Calculated properties

Cs2ThO3 (cesium thorate) (#36) was studied in r2SCAN+rVV10, where its density equals 6.15 g/cm³, its energy above competing phases equals 70 meV/atom and its cohesive energy equals 5.44 eV/atom. When Cs2ThO3 (cubic) is measured, the density is 6.349 g/cm³ (theoretical (X-ray) density).
Within r2SCAN+rVV10, PaCl4 (I41/amd) is found to have a volume of 26.3 Å³ per atom. As measured, it has a volume of 26.25 Å³/atom (diffraction).
Ca4Rh3Ir3Al2 (P-6m2) was studied in r²SCAN, where its density equals 8.59 g/cm³, its energy above competing phases equals 46 meV/atom, its cohesive energy equals 5.07 eV/atom and its states at Fermi level equals 0.51 per eV per atom.
Ba2BiTaO6 (#148) was studied in HSE, where its theoretical least direct gap equals 3.61 eV. In experiments on Ba2BiTaO6 (R-3), the band gap is 3.2 eV (film, 40 nm, optical absorption).
CeB6 (Pm-3m) was studied in GGA-PBE, where its density equals 4.87 g/cm³, its energy above competing phases equals -54 meV/atom, its cohesive energy equals 6.50 eV/atom and its states at Fermi level equals 0.81 per eV per atom. Measurements on it find a density of 4.798 g/cm³ (X-ray density, nominal MB6, X-ray lattice constants).
Within r²SCAN, TiMo2N2 (#164) (treated as non-magnetic) is found to have a density of 8.09 g/cm³, a cohesive energy of 6.06 eV/atom and a states at Fermi level of 0.65 per eV per atom.
MgRh2Tl (#65) was studied in r²SCAN, where its volume equals 16.2 Å³ per atom.
Within GGA-PBE, Rb3VS4 (#217) is found to have a density of 2.77 g/cm³, an energy above competing phases of 63 meV/atom and a cohesive energy of 3.63 eV/atom.
Within GGA-PBE, CeCo4B (P6/mmm) is found to have a volume of 12.4 Å³ per atom. Experimentally, it has a volume of 12.53 Å³/atom (diffraction).
ordered Cs0.2Li0.8F (#12) was studied in GGA-PBE, where its density equals 3.11 g/cm³, its energy above competing phases equals 39 meV/atom and its cohesive energy equals 4.15 eV/atom.
Sb2Po3 (#166) was studied in r2SCAN+D4, where its density equals 8.28 g/cm³, its energy above competing phases equals -8 meV/atom and its states at Fermi level equals 0.01 per eV per atom.
CsAu3Se2 (#164) was studied in r²SCAN, where its density equals 7.75 g/cm³, its energy above competing phases equals -31 meV/atom and its cohesive energy equals 3.20 eV/atom.
Lu4O4NCl (#164) was studied in GGA-PBE, where its magnetic moment equals 0.00 μB per atom.
Cs5GdTe4 (P-4m2) was studied in GGA-PBE, where its volume equals 61.7 Å³ per atom.
Within HSE, double perovskite cesium sodium indium chloride is found to have a theoretical band gap of 4.58 eV. In the lab, it shows an optical gap of 4.9 eV (powder, UV-vis absorption).
PbNiO3 (R3c) was studied in GGA-PBE, where its density equals 8.74 g/cm³, its energy above competing phases equals 88 meV/atom, its cohesive energy equals 4.21 eV/atom and its states at Fermi level equals 0.26 per eV per atom.